Y<sub>2</sub>C [R-3m, No. 166] by DFT (LDA) → theoretical band gap 0.00 eV; vs experimental value: band gap 0 eV (metallic, no gap)
Ti<sub>7</sub>AcRb<sub>32</sub>O<sub>31</sub>F [P1, No. 1] by r2SCANh → theoretical band gap 3.35 eV
Mg11GaSe4S8 [P1] by r2SCANh → theoretical band gap 1.97 eV
Zn<sub>4</sub>CuNdSr<sub>3</sub>Na<sub>2</sub>Si<sub>5</sub> [P6<sub>3</sub>mc, No. 186] by r2SCAN+rVV10 → density 4.31 g/cm³, energy above competing phases 41 meV/atom, states at Fermi level 0.23 per eV per atom
IrGe2 [Fm-3m], (111) surface, sites: 1 by RPA, on RPBE's structures → adsorption energy of H in the RPA -0.21 eV
Pd<sub>4</sub>La<sub>3</sub>Sb<sub>4</sub> [Immm, No. 71] by DFT (r2SCAN) → volume 24.7 Å³/atom
Al<sub>3</sub>Sc<sub>2</sub>La<sub>3</sub>O<sub>12</sub> [Ia-3d, No. 230] by an estimate of Ce³⁺'s light (r2SCAN+U ΔSCF and a learned potential's force constants, scaled to measurement) → estimated energy of Ce³⁺'s 5d-4f emission 2.09 eV
Sr4NiFeGe2O12 [P4/mmm] by DFT (r2SCAN) → bulk modulus 175 GPa
Y<sub>3</sub>O<sub>4</sub> [Cmcm, No. 63] by DFT (r2SCAN) → surface energy of the lowest termination of the easiest face 0.92 J/m², work function of the lowest termination of the easiest face 3.08 eV
TiGeO<sub>4</sub> (010) [Cmmm, No. 65] by r2SCAN+rVV10 → semilocal ionisation energy 7.80 eV, semilocal electron affinity 6.09 eV
Al<sub>12</sub>Cd<sub>4</sub>BaSe<sub>9</sub>S<sub>12</sub> [Cm, No. 8], neutral vacant cadmium site, Cd-rich chemical potentials by r2SCAN+rVV10 → defect formation energy 0.12 eV
ScWN [P4/nmm] by DFT (r2SCAN) → shear modulus 133 GPa, Young's modulus 336 GPa
Ca3Cd8 [Immm] by DFT (r2SCAN) → shear modulus 23 GPa, Young's modulus 57 GPa
TaLi<sub>3</sub>O<sub>4</sub> [Pmn2<sub>1</sub>, No. 31] by an optimally tuned hybrid with spin-orbit coupling → theoretical band gap 8.38 eV; vs experimental value: TaLi3O4 (alloy, Fm-3m): band gap 4.65 eV
RaN<sub>2</sub>O<sub>6</sub> [Pnma, No. 62] by r2SCAN+rVV10 → net moment 0.00 μB/atom
Ta<sub>8</sub>RbC<sub>4</sub>Se<sub>8</sub> (0001) [P-3m1, No. 164], slab: large by BEEF-vdW, on RPBE's structures → adsorption energy of O by BEEF-vdW 2.12 eV
BaLa4Dy4Ru6 [P4/mmm] by DFT (r2SCAN) → bulk modulus 31 GPa
Zn<sub>3</sub>MgTe<sub>4</sub> [P-43m, No. 215] by hybrid DFT (HSE06) → theoretical least direct gap 2.37 eV; vs experimental value: Zn3MgTe4 (alloy, F-43m): band gap 2.4 eV (UV-vis-NIR transmittance)
Mg<sub>2</sub>Ba<sub>2</sub>Sb<sub>2</sub>Te [R-3m, No. 166] by r2SCAN+rVV10 → energy of formation -1.28 eV/atom
Zn2P2S6 [R-3] by optB86b-vdW → net moment 0.00 μB/atom
VMg<sub>2</sub>O<sub>3</sub> (001) [Immm, No. 71] by DFT (r2SCAN) → surface energy 1.19 J/m2
Ag4F3 [P-3m1] by RPBE (remark: relaxed again to an a axis 8% longer than its try's) → adsorption energy of H by RPBE 0.57 eV
Sc<sub>4</sub>KAs<sub>3</sub>Te<sub>2</sub> [R-3m, No. 166] by DFT (r2SCAN) → density 4.71 g/cm³, energy above competing phases 45 meV/atom, cohesive energy 4.52 eV/atom, states at Fermi level 0.09 per eV per atom
Ga<sub>3</sub>CdY<sub>2</sub>Ge [P-3m1, No. 164] by DFT (r2SCAN) → density 6.28 g/cm³, energy above competing phases 30 meV/atom, cohesive energy 3.72 eV/atom, states at Fermi level 0.36 per eV per atom